DFT results

* rhombohedral SnCdSeTe (11-20) surface in R3m, 6.4 Å film: r²SCAN valence band maximum below the vacuum level 5.05 eV
* tetragonal CaBiS2F in P4/nmm, freestanding sheet, 1 layer: HSE06@PBE valence band maximum below the vacuum level 5.14 eV
* wurtzite GaAs in P63mc, (10-10) surface, 3.5 Å film: GGA-PBE valence band maximum below the vacuum level 5.20 eV [observed: GaAs (F-43m): ionisation energy = 5.5 eV (photoemission threshold)]
* monoclinic Ga5As3Sb2 (010) surface in Cm, 4.2 Å film: GGA-PBE valence band maximum below the vacuum level 5.06 eV
* cubic ZnTe (110) surface, 19.3 Å film: HSE06@PBE valence band maximum below the vacuum level 5.60 eV [observed: ionisation energy = 5.76 eV ((110) face)]
* monoclinic ScAlO3 (100) surface in C2/m, 12.3 Å film: GGA-PBEsol valence band maximum below the vacuum level 6.50 eV
* SnSiO4 in Cmmm, (010) surface, 16.1 Å film: TPSS valence band maximum below the vacuum level 7.13 eV
* tetragonal HfO2 (100) surface in P42/nmc, 3.6 Å film: GGA-PBEsol valence band maximum below the vacuum level 6.13 eV
* Sn2Ge2H, freestanding sheet: GGA-PBE valence band maximum below the vacuum level 4.53 eV
* monoclinic AlB3N3P (010) surface in Cm, 5.6 Å film: GGA-PBEsol valence band maximum below the vacuum level 5.36 eV
* rhombohedral Bi2SSeTe in R3m, freestanding sheet, 2 layers: HSE06@PBE (remark: doubtful) valence band maximum below the vacuum level 5.95 eV
* trigonal Sn4SeS7 in P3m1, freestanding sheet, 2 layers: HSE06@PBE (remark: doubtful) valence band maximum below the vacuum level 6.96 eV
* ScZn2Te3H in P-6m2, (11-20) surface, 3.9 Å film: AM05 valence band maximum below the vacuum level 5.44 eV
* beta-Zn2V2O7 (110) surface in C2/m, 15.1 Å film: PW91 valence band maximum below the vacuum level 7.17 eV
* Pb2SSe in Pmn21, (100) surface, 4.3 Å film: HSE valence band maximum below the vacuum level 5.23 eV
* Cu2SO4 in Fddd, sheet, 2 layers: vdW-DF2 valence band maximum below the vacuum level 5.80 eV